DFT results

Compound & Space group & Case & measured & Method & Remark & Result \\
\hline
ZrSnSe4 & P-4m2 & - & - & GGA-PBE & doubtful: it includes the strain energy of another functional's geometry & formation energy from the elements -0.6 eV per atom \\
GeSb₂Se₂Te₂ & - & 2D sheet & - & HSE06 hybrid DFT & - & calculated lowest direct band-gap energy E_dir 0.491 eV \\
HfTiSi₄ & Amm2 & uniaxially strained by +0.75% along [100] & - & GGA-PBE & - & longest Si–neighbour distance in the first coordination sphere 2.797 Å; strain averaged over the two transverse directions -0.212 % \\
B1 strontium telluride & - & uniaxially strained by -1.2% along [001] & - & GGA-PBE & - & volume per atom 38 A^3/atom \\
HfNbC₂ & Fmmm & - & - & r2SCAN meta-GGA & - & calculated band gap E_g 0.0 eV \\
WTaS₄ & P6̄m2 & - & - & PBE+D3(BJ) & - & formation energy from the elements -1.1 eV per atom \\
GeSi5N8 & Pm & -0.75% biaxial strain in the (001) plane & - & GGA-PBE & - & longest N–neighbour distance in the first coordination sphere 1.843 Å; (001) out-of-plane strain 0.539 % \\
4H-tin disulfide & - & - & band gap 2.22 eV (4-layer polytype, optical absorption) & DFT-LDA & - & calculated band gap E_g 1.1 eV \\
MnFeNi6 & P4/mmm & -1.2% biaxial strain in the (001) plane & - & PET-OMat-S (machine-learned potential) & - & volume per atom 11 A^3/atom \\
In₂PAs & P4̄m2 & - & - & GGA-PBE & - & volume per atom 28 A^3/atom \\
ZrNBr & - & sheet, -2% biaxial strain in its plane & - & DFT-LDA & - & calculated band gap E_g 2.0 eV \\
Fe₃PdN & Pm3̄m & - & - & r2SCAN meta-GGA & - & net spin moment 1.8 μ_B/atom \\
Au₃Cu₃Sn₂ & P6̄m2 & - & - & PET-OMat-S (machine-learned potential) & without LO-TO splitting & maximum zone-center phonon frequency (no LO-TO splitting) 186 cm^-1 \\
alumina & R3m & - & Al2O3 (phase not stated): bulk modulus 257 GPa (ceramic, high purity) & GGA-PBEsol & - & B_0 223 GPa \\
α-tin monosulfide & - & - & volume 24.19 Å³/atom (diffraction) & r2SCAN+rVV10 & - & volume per atom 25 A^3/atom \\
B₂PN & - & 2D sheet, +1.5% equibiaxial in-plane strain & - & AM05 & - & lowest ω_opt(Γ) (< 0 if imaginary) 124.4 cm^-1 \\